First-principles data

According to PBEsol, a (11-20)-oriented trigonal CrLiPBr surface (P3m1) (5.3 Å thick film) has a magnetic moment per atom of 0.8 μB/atom.

At the PBE level, a (100)-oriented tetragonal RuMoSr2O6 surface (I4/m) (11.2 Å thick film) shows a computed band-gap energy of 0.2 eV.

According to rVV10, Hf substituting for Ta in TaW2Si6 (C2/m) (1 in 5) has a DOS near EF (about ±0.4 eV) of 0.226 states/eV per atom.

According to MACE-MPA-0 (machine-learned potential), orthorhombic HgZnMg2SeTe3 (Aem2) has an atomic volume of 32 Å³/atom.

At the revPBE+D3 level, monoclinic ZnCdBe2Te3Se (Cm) shows an effective mass of electrons of 0.19 m0.

At the r²SCAN+rVV10 level, a (010)-oriented monoclinic GaAlIn3P5 surface (Cm) (4.0 Å thick film) shows a computed Eg^dir of 2.193 eV.

According to TPSS, monoclinic NbTaC2 (Pm) (remark: doubtful: the cells may differ in a second way, such as a distortion that only some of them made, so their differences needn't come from the stated change) has a DOS near EF (about ±0.4 eV) of 0.476 states/eV per atom.

According to MACE-MPA-0 (machine-learned potential), cubic As (arsenic) (Pm-3m) has an atomic volume of 20 Å³/atom. Experimentally, As (R-3m) has a volume of 21.30 Å³/atom (4 K, diffraction).